NaAlS2 (P3m1, no. 156) | PBE | electron band mass: 0.26 m0
MgZnSi2N4 (P3m1), 1 + 1 superlattice | GW (G₀W₀@PBE) | computed band-gap energy: 2.05 eV
ordered Si0.5Ge0.5 (Pmma, no. 51), superlattice with a 4 + 4 repeat | PBE | volume: 22.1 Å³/atom
TaS2, 2D form, double layer, 180° relative rotation, S facing a hollow of the other layer | PBE+D3(BJ) | density of electronic states g(E) within roughly 0.2 eV on either side of the Fermi level: 0.742 states/eV per atom | bilayer binding energy: 0.539 J/m^2
CrPCl, 2D form | LDA (remark: doubtful) | IP: 6.34 eV
A15 Nb3Ga | PET-OMAD-S (machine-learned potential) | volume: 16.8 Å³/atom [experimental value: volume 17.21 Å³/atom (diffraction)]
PbBi2Te4, 2D form, bilayer, parallel stacking, Te over Bi | HSE06 | computed band-gap energy: 1.14 eV
AlBP2 (P3m1, no. 156) | PBEsol (remark: doubtful: the gap is so narrow that the bands may be inverted) | direction-averaged hole mass mh (harmonic mean): 0.413 m0
WO3 (P4/nmm, no. 129) | PBE (remark: doubtful: it includes the strain energy of another functional's geometry) | formation enthalpy: -2.15 eV/atom [experimental value: WO3 (yellow, P21/c): formation enthalpy -200.8 kcal/mol (298 K)]
face-centered cubic Ir | r2SCAN | volume: 14.3 Å³/atom [experimental value: volume 14.15 Å³/atom (diffraction)]
Ni (Fm-3m, no. 225) | LDA | density of electronic states g(E) within roughly 0.4 eV on either side of the Fermi level: 1.518 states/eV per atom | spin polarization near the Fermi level: -61.91 % | largest on-site spin moment: 0.616 μB [experimental value: ordered moment 0.62 μB (for Ni, neutron scattering)]
Ti2MoWSe2S2 (P3m1, no. 156), superlattice with a 1 + 1 repeat | PBE | density of electronic states g(E) within roughly 0.4 eV on either side of the Fermi level: 0.737 states/eV per atom